Computed values

DFT-PBEsol predicts that Ca2TiMnO6 (Fm-3m) (using the Sr2TiMnO6 cell parameters) has a ν (Hill average) of 0.245, a longitudinal sound speed in the polycrystalline material of 8.373 km s⁻¹, a speed of sound (shear waves, polycrystal) of 4.864 km s⁻¹ and a Debye temperature from elastic constants of 716.9 K.
RPBE gives Sr2HfMnO6 (P4/mmm) (ε_biax = +1.2% in the (001) plane) (remark: not the ground state; doubtful) a mean density of states in a window of roughly ±0.2 eV centred on EF of 0.178 states/eV per atom and a spin polarisation near the Fermi level of 77.80 %.
DFT-r2SCAN predicts that KBiTi2O6 (Fm-3m) (at 8 gigapascals) (remark: doubtful) has a hole eff. mass (directional harmonic avg.) of 1.376 mₑ.
DFT-PBEsol predicts that CdHgTe2 (P3m1) (+1% uniaxial strain along [11-20]) has an a of 4.586 Å, a c of 7.511 Å, a theoretical density of 6.844 g cm⁻³, an avg. NN distance rNN of 2.814 Å, a minimum first-shell distance around Te of 2.811 Å and a d_max from Te to its first coordination shell of 2.825 Å.
PBE+D3(BJ) predicts that SnGeCO (R3m) has an E_f of 0.05 eV per atom.
SevenNet-0+D3(BJ) (machine-learned potential) gives Bi4O4Cl3Br (Amm2) a bulk modulus of 47 GPa.
PBE+U predicts that Na2Li2V5O12 (P-3) has an a of 5.256 Å and a c of 9.449 Å.
GFN1-xTB (tight binding) predicts that ZrSi5N8 (I-4) (remark: without LO-TO splitting) has a highest Γ-point phonon frequency of 839 cm⁻¹.
PBE+SOC predicts that Al3Ni (Pm-3m) has a mean density of states in a window of roughly ±0.2 eV centred on EF of 0.483 states/eV per atom, a ⟨vF⟩ of 6.958 10⁵ m/s, a polycrystalline shear modulus in the Voigt-Reuss-Hill approximation of 35.85 GPa, an aggregate Young's modulus Y (VRH) of 97.07 GPa, a C11 of 186.7 GPa and a C12 of 72.58 GPa. As measured, Al3Ni (Pnma) has a Young's modulus of 143 GPa.
B3LYP predicts that MoSSe (P-6m2) (at 1 GPa) has a calculated VBM–CBM gap of 1.51 eV. When MoSSe (Janus 1H monolayer, P3m1) is measured, the optical gap is 1.75 eV (monolayer, 77 K, photoluminescence).
GFN1-xTB (tight binding) predicts that In4SbAs3 (P-43m) has a volume of 29.7 Å³ per atom.
DFT-r2SCAN predicts that Ag3Zn3Sn2 (Pm) has a mean density of states in a window of roughly ±0.2 eV centred on EF of 0.282 states/eV per atom.
DFT-r2SCAN gives Ge3Si (P-4m2) a volume of 22.0 Å³ per atom.
DFT-PBEsol gives Ta3NbV2N6 (P321) (ε_biax = -0.8% in the (0001) plane) an E_strained − E_unstrained of 3.090 meV per atom and a ⟨σ∥⟩ (tension positive) of -5.609 GPa.
MACE-MPA-0 (machine-learned potential) predicts that Ti6Co3Al7 (Pmm2) (at 15 gigapascals) has a volume of 13.4 Å³ per atom.
DFT-PBE predicts that Ge5SiN8 (I-4) has an E_f of -0.11 eV per atom.
PET-OMat-S (machine-learned potential) predicts that hcp Rh (P63/mmc) (+2.4% uniaxial strain along [11-20], other dimensions held) has an E_strained − E_unstrained of 10.33 meV per atom and a stress along the uniaxial loading direction (positive for tension) of 8.889 GPa.
DFT (LDA) predicts that α-NiS (P63/mmc) (-0.75% uniaxial strain along [1-100]) has a volume of 12.5 Å³ per atom. As measured, unstrained NiS (P63/mmc) has a volume of 13.60 Å³/atom (diffraction).
SevenNet-l3i5 (machine-learned potential) gives Pb4Si3C (P3m1) (remark: without LO-TO splitting) a highest Γ-point phonon frequency of 444 cm⁻¹.
r2SCAN+rVV10 gives Ru a volume of 13.5 Å³ per atom. As measured, it has a volume of 13.57 Å³/atom (diffraction).
DFT-PBEsol gives InGaAl2Sb4 (P3m1) (ε_biax = -1% in the (0001) plane) (remark: without LO-TO splitting) a highest Γ-point phonon frequency of 319 cm⁻¹.
DFT-PBEsol predicts that Ba3RhNbO7 (I4mm) (ε_biax = +1.2% in the (100) plane) has a calculated VBM–CBM gap of 0.00 eV.
DFT-PBEsol gives a nanosheet of MoSe2 (using the MoS2 cell parameters) a calculated minimum direct band gap of 1.906 eV.
DFT-PBEsol predicts that MgCd2Zn3O6 (Cm) (-1.5% [001] uniaxial strain) has an a of 12.45 Å, a cell parameter along the b axis of 3.350 Å, a c of 7.864 Å, a theoretical density of 5.680 g cm⁻³, an avg. NN distance rNN of 2.003 Å and a minimum first-shell distance around Cd of 2.153 Å.
DFT-PBEsol gives VGaP (P-62m) a volume of 13.5 Å³ per atom.
DFT-PBE gives Hf3ZrSe8 (I-42m) a CBM effective mass of 0.18 mₑ.
DFT-PBEsol predicts that WTaFe2 (Fm-3m) has a mean density of states in a window of roughly ±0.2 eV centred on EF of 0.883 states/eV per atom, a ⟨vF⟩ of 3.088 10⁵ m/s, a spin polarisation near the Fermi level of 58.35 %, a polycrystalline shear modulus in the Voigt-Reuss-Hill approximation of 60.20 GPa, an aggregate Young's modulus Y (VRH) of 167.7 GPa and a C11 of 318.4 GPa.
DFT-PBEsol gives Cs2HfF6 (Fm-3m) (at 5 gigapascals) a static dielectric constant κ of 5.5.
DFT-PBEsol gives MgCdTe2 (R-3m) a volume of 26.5 Å³ per atom.
rev-vdW-DF2 gives B2NAs (P-6m2) an a of 3.059 Å, a theoretical density of 3.384 g cm⁻³ and an avg. NN distance rNN of 1.766 Å.
PBE+D3(BJ) predicts that Sc2Sb2Se3Te3 (Cm) has an average Sc-site bond length (6 nearest neighbors) of 2.863 Å.
PET-OMat-S (machine-learned potential) gives RuFeTe2Se2 (P2/m) (ε_biax = +1.5% in the (100) plane) a lowest zone-centre optic mode frequency (negative when imaginary) of 113.1 cm⁻¹.